{"compound": "SrZrO3", "space_group": "P4/mbm", "expt.": "SrZrO3 (Pnma): volume 13.79 Å³/atom (diffraction)", "method": "rigid-ion Morse (force field)", "cell volume per atom [Å^3/atom]": 14.1}
{"compound": "Co2LaGe", "space_group": "#166", "system": "(11-20) slab, 4.0 Å thick", "method": "vdW-DF", "remark": "doubtful: it includes the strain energy of another functional's geometry", "specific surface energy [J m⁻²]": 1.37}
{"compound": "B11 TiAg", "space_group": "P4/nmm", "system": "(100) surface, 5.8 Å film", "method": "GGA-PBE", "electronic DOS in a window of about ±0.2 eV centered on the Fermi energy [states/eV per atom]": 1.126}
{"compound": "orthorhombic BaBr2", "space_group": "#62", "system": "point defect I_Br (3-fold site), 1 out of 16", "method": "GGA-PBEsol", "substitution energy E_sub [eV]": 0.50}
{"compound": "Li2MnO2F", "space_group": "Cc", "method": "MS2", "net magnetization [μ_B/atom]": 0.67}
{"compound": "TiMo", "space_group": "Pm-3m", "system": "Hf substituting for Ti, 1 in 16", "method": "LDA", "electronic DOS in a window of about ±0.4 eV centered on the Fermi energy [states/eV per atom]": 1.500}
{"compound": "rock-salt ZrC", "space_group": "#225", "system": "(110) slab, 6.7 Å thick", "method": "GGA-PBE", "electronic DOS in a window of about ±0.2 eV centered on the Fermi energy [states/eV per atom]": 0.280}
{"compound": "WNbS2Se2", "space_group": "#187", "system": "point defect Bi_Nb, 1 out of 4", "method": "PBE+D3(BJ)", "electronic DOS in a window of about ±0.4 eV centered on the Fermi energy [states/eV per atom]": 0.367}